DFT results

compound, symmetry, system, measured, theory, remark, result
Sc4BN5, C2/m, -, -, DFT (PBE), -, cell volume per atom 11 Å³/atom
Ge2Si, P3m1, -, -, DFT (PBE), -, cell volume per atom 23 Å³/atom
Ni5PdFeMn, Immm, "(010) biaxial strain, ε = +1.2%", -, DFT (PBEsol), -, "mean density of states in a window of roughly ±0.2 eV centred on E_F 0.758 states/eV per atom; spin polarisation in the vicinity of the Fermi level -37.75 %; largest local magnetic moment (spin contribution) 3.235 μ_B; strain-induced change in total energy 3.948 meV/atom; average in-plane normal stress (+ tensile, − compressive) 4.646 GPa"
ordered Ni2Ge0.5Si0.5, Pmmn, -, -, DFT (PBE), -, mean density of states in a window of roughly ±0.4 eV centred on E_F 0.545 states/eV per atom
ordered Cd0.875Hg0.125S, Cm, -, -, DFT (PBEsol), -, a 13.46 Å; b-axis lattice constant 8.266 Å; unit-cell parameter c 7.160 Å; ρ 5.185 g/cc; average distance from each atom to its closest neighbor 2.526 Å; conventional unit-cell parameter β 90.00 °
TaGaO4, Cmc21, "(010) biaxial strain, ε = +2%", -, DFT (PBE), -, "strain-induced change in total energy 5.035 meV/atom; average in-plane normal stress (+ tensile, − compressive) 3.213 GPa"
IrWNb2O8, Cmm2, -, -, PET-OMat-S (machine-learned potential), -, bulk modulus K 218 GPa
TiSi5C6, R3, -, -, GFN1-xTB (tight binding), doubtful, electron band mass 8.77 m_e
ReZn, Pm-3m, on the lattice of MnZn, -, DFT (PBE), -, mean density of states in a window of roughly ±0.2 eV centred on E_F 0.814 states/eV per atom; average Fermi velocity 5.822 10⁵ m/s; Hill shear modulus 67.33 GPa; Young's modulus (Voigt–Reuss–Hill average) 186.8 GPa; c11 283.0 GPa; c12 272.8 GPa
Pt8In2Te, P4/mmm, -3% biaxial strain in the (001) plane, -, DFT (PBEsol), -, relative change in the (001) interplanar spacing 4.330 %
HfAl2BaO6, Imm2, -, -, MACE-MPA-0 (machine-learned potential), without LO-TO splitting, top zone-centre optical mode 746 cm^-1
FeNiSSe, Pmm2, -2% biaxial strain in the (001) plane, -, rev-vdW-DF2, -, calculated bandgap 0.0 eV
Sc2BiSbSe4Te2, -, "sheet, +2% biaxial strain in its plane", -, DFT (PBE), doubtful, ionization potential (IP) 4.7 eV
Pd, Fm-3m, -, volume = 14.75 Å³/atom (diffraction), SevenNet-l3i5 (machine-learned potential), -, cell volume per atom 15 Å³/atom
GaBiS3, P21/m, with the lattice vectors of BiInS3, -, DFT (PBEsol), -, calculated bandgap 0.8 eV
BaPbTi2O6, P4/mmm, -2.25% biaxial strain in the (001) plane, -, DFT (PBEsol), -, a 3.862 Å; unit-cell parameter c 8.033 Å; ρ 7.431 g/cc; average distance from each atom to its closest neighbor 2.107 Å; shortest Ti–neighbor distance in the first coordination shell 1.931 Å; longest center-to-vertex distance in the Ti coordination polyhedron 2.036 Å
MoV4NbC6, P-6m2, -, -, DFT (PBEsol), -, cell volume per atom 10 Å³/atom
1T-PtSe2, P-3m1, "(0001) biaxial strain, ε = -3%", -, DFT-LDA, -, mean density of states in a window of roughly ±0.2 eV centred on E_F 0.255 states/eV per atom
Sb2Ba2CuO6, I4/mmm, -, -, DFT (PBE), -, E_form -1.5 eV per atom
Cr2Ba3O7, Cmce, -, -, PBE+U, -, E_form -2.6 eV per atom
Al2Ba, Fd-3m, -, -, PET-OMat-S (machine-learned potential), -, lowest zone-center optical phonon frequency (negative if imaginary) 98.79 cm^-1
BiSbTe3, R3m, at 4.5 GPa, -, HSEsol, -, calculated bandgap 0.2 eV
ordered In0.5Ga0.5Se, I222, "(001) biaxial strain, ε = +2.4%", -, DFT-LDA, doubtful: the gap is so narrow that the bands may be crossed or inverted, calculated bandgap 0.1 eV
ordered InP0.5As0.5, P-4m2, shear strain of +2.25% between the [001] and [100] directions, -, GFN1-xTB (tight binding), without LO-TO splitting, top zone-centre optical mode 329 cm^-1
HfPbSc2O6, R-3, pressurized to 3 GPa, -, DFT (PBE), -, cell volume per atom 14 Å³/atom
SnSi5C6, P31m, -, -, GFN1-xTB (tight binding), -, transverse acoustic velocity v_T in polycrystalline form 5.460 km/s; elastic-constant Debye temperature T_D 797.5 K
AlCo2W, P4/mmm, with the lattice vectors of NbCo2Al, -, MACE-MPA-0 (machine-learned potential), -, lowest zone-center optical phonon frequency (negative if imaginary) 104.5 cm^-1
GeBi4Te7, P-3m1, -, -, rev-vdW-DF2, -, cell volume per atom 33 Å³/atom
NbHf3Se8, Pm-3m, pressurized to 4.5 GPa, -, r2SCAN meta-GGA, -, calculated bandgap 0.0 eV
body-centered cubic Ba, -, -, "volume = 62.50 Å³/atom (5 K, diffraction)", r2SCAN meta-GGA, -, cell volume per atom 65 Å³/atom
FeRuS4, P2/m, "(010) in-plane biaxial strain of +1.5%, no out-of-plane cell relaxation", -, DFT (PBEsol), without LO-TO splitting, top zone-centre optical mode 457 cm^-1
ordered Sc0.75Al0.25N, C2/m, "(001) biaxial strain, ε = -1.6%", -, DFT (PBEsol), -, longest center-to-vertex distance in the Sc coordination polyhedron 2.251 Å; relative change in the (001) interplanar spacing 1.003 %